Computed values

According to PBEsol, 27H-silicon carbide (+1% (0001) biaxial strain) has a calculated smallest direct gap of 2.953 eV. As measured, unstrained SiC (3C, F-43m) has a smallest direct gap of 6.0 eV (298 K).
According to PBEsol+DMFT, cubic Ag3VTe4 (space group P-43m) has a largest lasting moment of a d shell in the paramagnet of 0.200 μB and a largest instantaneous moment of a d shell of 1.827 μB.
At the PET-OMat-S (machine-learned potential) level, TiFe2Ga5 (space group I4/mmm) shows a volume of 14 Å³ per atom.
According to N12-SX, B2 NiHf (space group Pm-3m) has a density of states within about 0.2 eV of the Fermi level of 0.583 states/eV per atom and a mean Fermi velocity of 6.614 10⁵ m/s.
According to AM05, tetragonal Cu3Sn (space group I4/mmm) has a formation energy of 0.0 eV per atom. Experimentally, Cu3Sn (orthorhombic Cu3Ti type, Pmmn) has a formation enthalpy of -32.8 kJ/mol.
According to WC, orthorhombic CsMg3CdAs3 (space group Pmm2) has a calculated band gap of 1.1 eV.
According to HSE06, orthorhombic Ba4SrCdN2Bi2 (space group Cmmm) has a volume of 31 Å³ per atom.
According to LDA, rocksalt cadmium oxide (+1.6% (001) biaxial strain) has a volume of 13 Å³ per atom. In the lab, unstrained CdO (Fm-3m) shows a volume of 12.95 Å³/atom (diffraction).
At the LAK level, cubic Ti6Al2C (space group Fm-3m) shows a calculated band gap of 0.0 eV.
At the HSE06 level, cubic Ir7Co (space group Fm-3m) shows a net magnetic moment of 0.3 μB per atom.
According to HISS, trigonal ordered SnS0.25Se1.5Te0.25 (space group P3m1) (+4.5% strain applied along the [11-20] axis) has a density of states within about 0.4 eV of the Fermi level of 0.073 states/eV per atom.
According to HSE12s, tetragonal Zr12Cu3Ni (space group I4/mmm) has a calculated band gap of 0.0 eV.
According to GFN1-xTB (tight binding), SnSi4CGe4 (space group I-4m2) (+4.5% shear strain between [110] and [001]) has a density of states within about 0.2 eV of the Fermi level of 0.060 states/eV per atom, an energy relative to the unstrained cell of 5.225 meV/atom and a shear stress of 1.722 GPa.
According to PET-OMat-S (machine-learned potential), orthorhombic Mo3MnIr4 (space group Cmmm) has a bulk modulus of 239 GPa.
According to HSE06, tetragonal ordered Mg0.5Cd0.5Zn2Rh4Si (space group I4/mmm) (under +4.5% shear between [001] and [100]) has a density of states within about 0.4 eV of the Fermi level of 0.251 states/eV per atom, an energy relative to the unstrained cell of 8.820 meV/atom and a shear stress of 4.530 GPa.
At the r2SCAN level, monoclinic MnAlB (space group C2/m) (+1.2% (001) biaxial strain) shows an energy relative to the unstrained cell of 3.403 meV/atom and a mean in-plane stress, positive in tension of 4.294 GPa.
At the PBEsol level, Mg2Sc2Co (space group I4/mmm) (at 2 GPa) shows a density of states within about 0.2 eV of the Fermi level of 0.574 states/eV per atom, a spin polarisation near the Fermi level of -0.11 %, a magnetocrystalline anisotropy (positive for an easy axis) of 0.001 meV/atom, a magnetocrystalline anisotropy per volume (positive for an easy axis) of 0.012 MJ/m³ and an orbital moment of the most magnetic element of 0.032 μB.
According to HSE06, rhombohedral RuCu5Al (space group R3m) has a calculated band gap of 0.0 eV.
According to r²SCAN+rVV10, orthorhombic Pt2Al (space group Pnma) (+1.5% (100) biaxial strain) has a density of states within about 0.4 eV of the Fermi level of 0.355 states/eV per atom.
At the PBEsol+SOC level, tetragonal Pt3Ni (space group P4/mmm) (-0.8% strain applied along the [001] axis) shows a density of states within about 0.2 eV of the Fermi level of 1.552 states/eV per atom, a largest spin moment on one atom of 0.556 μB and a largest orbital moment on one atom, in size of 0.040 μB.
According to PBEsol, triclinic ZnAl2S2TeSe (space group P1) has a calculated band gap of 2.0 eV.
According to r2SCAN, hafnium indium carbide MAX phase has a lattice constant a of 3.310 Å, a lattice constant c of 14.78 Å, a density of 11.46 g/cm³ and a mean distance to the nearest neighbour of 2.481 Å. In the lab, it shows a = 3.309, c = 14.723 Å (powder) and a density of 11.57 g/cm³ (theoretical density from lattice parameters).
At the r2SCAN level, rhombohedral ordered Mg0.25Zn0.75S (space group R3m) shows a formation energy of -1.1 eV per atom.
According to r2SCAN, ferberite (iron tungstate) (space group P2/c) has a density of states within about 0.4 eV of the Fermi level of 0.407 states/eV per atom, a spin polarisation near the Fermi level of -99.36 % and a largest spin moment on one atom of 3.706 μB. In the lab, FeWO4 (P2/c) shows an ordered moment of 4.75 μB (for Fe, 30 K, neutron powder diffraction).
At the r2SCAN level, tetragonal TiMoIrO9 (space group P4mm) shows a formation energy of -1.5 eV per atom.
At the LDA level, tetragonal NpMn2Si2 (space group P4/mmm) shows a volume of 14 Å³ per atom.
According to MACE-MPA-0 (machine-learned potential), Ti3TaSe8 (space group P-3m1) (remark: doubtful: it includes the strain energy of another functional's geometry) has a formation energy of -1.0 eV per atom.
According to GAM, orthorhombic Y2FeC (space group Immm) (ferromagnetic order) has a net magnetic moment of 0.5 μB per atom.
At the r2SCAN level, tetragonal RbMgCuTe2 (space group I-4m2) shows a calculated smallest direct gap of 2.115 eV.
At the PET-OMat-S (machine-learned potential) level, Sr2Pd3ZnGa4 (space group P-4m2) shows an elastic constant C44 of 16.54 GPa, a Poisson's ratio (Hill average) of 0.406, a longitudinal speed of sound in a polycrystal of 3.632 km/s, a transverse speed of sound in a polycrystal of 1.446 km/s and an elastic Debye temperature of 177.7 K.
At the HISS level, monoclinic NiAu2CuSn4 (space group C2/m) shows a density of states within about 0.2 eV of the Fermi level of 0.257 states/eV per atom.
According to PBEsol, tetragonal Sc2Cu9Ga (space group P4/mmm) (at the lattice parameters of Sc2Co9Ga) has a density of states within about 0.4 eV of the Fermi level of 0.540 states/eV per atom.